Simulation summary

At the r2SCAN+SOC level, BaMgAu [P4/nmm] shows a volume of 29.8 Å³/atom.
According to GGA-PBEsol, CuIrPt2Ni4Al8 [C2/m] has a volume of 12.8 Å³/atom.
At the r²SCAN level, SnHg3S4 [P-43m] shows a volume of 27.8 Å³/atom.
At the r2SCAN+rVV10 level, Rh8Ni [I4/mmm] shows a volume of 13.3 Å³/atom.
According to GGA-PBEsol, ErIr2Si2 [I4/mmm] has a volume of 16.2 Å³/atom.
According to r²SCAN, CdNb2O6 [P-31m] has a volume of 12.8 Å³/atom.
According to r²SCAN, IrPt2B2 [C2/m] has a volume of 12.2 Å³/atom.
According to PET-OMat-S+D3(BJ) (machine-learned potential), WMo3Se4Te4 [Cm] has a volume of 21.8 Å³/atom.
According to HSE06, Cd3S2Se [P6_3mc] has a volume of 26.7 Å³/atom.
According to GGA-PBEsol, Ag2In4BiSbTe4 [C222] has a volume of 34.1 Å³/atom.
According to GGA-PBEsol, Fe2Co5Ni2Pd3 [C2/m] has a volume of 11.7 Å³/atom.
At the r2SCAN+D3(BJ) level, Ti6TaIn5 [Cmmm] shows a volume of 18.3 Å³/atom.
According to GGA-PBEsol, PbSnTe2 [R3m] has a volume of 32.9 Å³/atom.
At the GGA-PBEsol level, Zr2V3Ir [P6_3/mmc] shows a volume of 16.1 Å³/atom.
At the GGA-PBEsol level, Fe2CoPt5Ni4 [P1] shows a volume of 12.7 Å³/atom.
According to r²SCAN, Mg2Hg3SSe4 [Cm] has a volume of 27.5 Å³/atom.
According to HSE06+D3(BJ), TaMoS4 [Pmma] has a volume of 17.5 Å³/atom.
At the PET-MAD-S 1.6+D3(BJ) (machine-learned potential) level, CsKNa2Mg4Bi4 [I4mm] shows a volume of 32.8 Å³/atom.
At the r²SCAN level, In6Al7 [R-3m] shows a volume of 20.9 Å³/atom.
At the PET-MAD-S 1.6+D3(BJ) (machine-learned potential) level, AlSCl [P3m1] shows a volume of 23.0 Å³/atom.
At the GGA-PBEsol level, Ta5Pt [C2/m] shows a volume of 17.1 Å³/atom.
At the HSE06 level, TaPtSi [Pnma] shows a volume of 15.0 Å³/atom.
According to EAM (force field), Pt4NiAlCo4 [Cmmm] has a volume of 12.9 Å³/atom.
According to r²SCAN, Ca2W2N5 [C2/m] has a volume of 14.5 Å³/atom.
According to GGA-PBEsol, Na2CdSnSe4 [I-42m] has a volume of 24.6 Å³/atom.
At the HSE06 level, Cs5CuSb2 [R-3m] shows a volume of 45.5 Å³/atom.
At the BEEF-vdW level, LaCuIn3 [Fmm2] shows a volume of 25.1 Å³/atom.
Experiment gives PuS (Fm-3m) a volume of 21.14 Å³/atom (diffraction). At the rMS-RPBEl level, rock salt PuS shows a volume of 21.7 Å³/atom.
At the GGA-PBEsol level, Zn2TaN3 [C2/m] shows a volume of 10.3 Å³/atom.
At the GFN1-xTB (tight binding) level, W3Se3S2Te [Cm] (remark: doubtful: it relaxed to a cell whose proportions differ from the given one's by over 8%) shows a volume of 18.0 Å³/atom.
At the PET-MAD-S 1.6 (machine-learned potential) level, MgTaOs2 [P4/mmm] shows a volume of 15.5 Å³/atom.
According to MACE-MPA-0+D3(BJ) (machine-learned potential), Bi5SbTe2S7 [Cm] has a volume of 27.5 Å³/atom.